DFT results

compound  symmetry  case  theory  remark  result  experiment
(11-20) rhombohedral ordered PbSe0.5Te0.5 surface  No. 166  4.4 Å film  LAK  -  electron affinity 3.3 eV  -
monoclinic ordered AlAs0.6Sb0.4  No. 5  -  PBE  -  energy of formation -0.3 eV/atom  -
RbCl  Pm-3m  (110) surface, 11.0 Å film  PBE+D3(BJ)  -  electron affinity 1.2 eV  RbCl (Fm-3m): electron affinity 0.5 eV (film, photoelectric yield with synchrotron radiation)
rutile-type CrO2  -  -  MACE-MPA-0 (machine-learned potential)  -  volume 10 Å³/atom  volume 9.50 Å³/atom (diffraction)
ordered GeTe0.5Se0.5  -  2D sheet  r²SCAN  doubtful: it includes the strain energy of another functional's geometry  energy of mixing from GeTe and GeSe as such sheets 7.401 meV/atom  -
(100) tetragonal ScSrSi4 surface  No. 119  6.3 Å film  PET-OMat-S (machine-learned potential)  -  surface energy 0.6 J/m2  -
(110) orthorhombic HfGeTe4 surface  No. 36  11.5 Å film  PBEsol  -  ionization energy 4.8 eV  -
L12 NbZn3  Pm-3m  (111) surface, 9.1 Å film  PET-OMat-S (machine-learned potential)  -  surface energy 1.7 J/m2  -